DFT results

Within DFT (r2SCAN), O3 Ti1 V1 (space group R3c, No. 161) (+1% (10-10) biaxial strain) is found to have a magnetic moment of 0.00 μB per atom. Experimentally, MnB (Pnma) at ambient pressure has a saturation moment per atom of 0.96 μB (extrapolated to 0 K). β-manganese monoboride (at a pressure of 4.5 GPa) was studied in DFT (PBEsol), where its magnetic moment equals 0.87 μB per atom. C1 Cr2 O1 (space group R-3m, No. 166) was studied in DFT (PBE) (remark: not the ground state), where its magnetic moment equals 0.69 μB per atom. As1 Co3 Mn3 P2 (space group P-6, No. 174) was studied in DFT (PBEsol), where its magnetic moment equals 1.01 μB per atom. As1 Fe6 Ga1 (space group P-6m2, No. 187) (ferromagnetically ordered) was studied in DFT (LDA), where its magnetic moment equals 1.54 μB per atom. Fe1 Mn1 Ni2 (space group P4/mmm, No. 123) was studied in revPBE, where its magnetic moment equals 1.87 μB per atom. Within DFT (LDA), S4 Se2 V3 (space group P-3m1, No. 164) (in the Sn3S4Se2 lattice) is found to have a magnetic moment of 0.37 μB per atom. Bi1 Mn2 Sb1 (space group P-6m2, No. 187) was studied in DFT (r2SCAN), where its magnetic moment equals 1.85 μB per atom. Ag2 Ni1 O7 P2 (space group C2/c, No. 15) was studied in PBE+U, where its magnetic moment equals 0.17 μB per atom. Within DFT (r2SCAN), ZnCo2O4 (space group Fd-3m) is found to have a magnetic moment of 0.00 μB per atom. cesium tetrachlorochromate(II) (Cs2CrCl4) (space group I4/mmm, No. 139) (+1% (001) biaxial strain) was studied in DFT (PBEsol), where its magnetic moment equals 0.57 μB per atom. lithium manganese silicate (Li2MnSiO4) (space group Fmm2, No. 42) (+1% (100) biaxial strain) was studied in DFT (r2SCAN), where its magnetic moment equals 0.00 μB per atom. Mn3 Sn2 V3 (space group P-6m2, No. 187) (+1.6% (0001) biaxial strain) was studied in WC, where its magnetic moment equals 0.32 μB per atom. Fe1 Ga1 O6 Sb2 (space group R3, No. 146) ((0001) biaxial strain, ε∥ = -4.5%, ε⊥ = 0) was studied in DFT (PBE), where its magnetic moment equals 0.50 μB per atom. B7 Co4 Nb1 V2 (space group Cmcm, No. 63) was studied in DFT (PBE), where its magnetic moment equals 0.06 μB per atom. Within DFT (PBE), O3-sodium titanium disulfide is found to have a magnetic moment of 0.19 μB per atom. La1 Mn1 Ru1 Si2 (space group I-4m2, No. 119) ([100] axis strained by +3%, remaining dimensions unchanged) was studied in DFT (LDA), where its magnetic moment equals 0.46 μB per atom. Within PW91+U, rutile cobalt fluoride (+1.6% (001) biaxial strain) is found to have a magnetic moment of 1.00 μB per atom. Co1 F5 Li5 O1 (space group Cmmm, No. 65) was studied in PBE+U, where its magnetic moment equals 0.25 μB per atom. Co1 O2 P1 Sr1 (space group P4/mmm, No. 123) was studied in revPBE, where its magnetic moment equals 0.22 μB per atom. Within DFT (r2SCAN), Nb1 O6 Ru1 Sr2 (space group I4/m, No. 87) (-1.6% (001) biaxial strain) is found to have a magnetic moment of 0.10 μB per atom. Within DFT (PBE), CdMn2ZnTe4 (space group Pm) is found to have a magnetic moment of 1.25 μB per atom. Within DFT (LDA), TiCoAgAl (space group P4mm) is found to have a magnetic moment of 0.00 μB per atom. Experiment gives unstrained Al2 Fe1 Mn1 (alloy, Pm-3m) a saturation moment per atom of 0.44 μB (2 K, SQUID). Al2 Fe1 Mn1 (space group P4/mmm, No. 123) (-1% [100] uniaxial strain) was studied in optB86b-vdW, where its magnetic moment equals 0.60 μB per atom.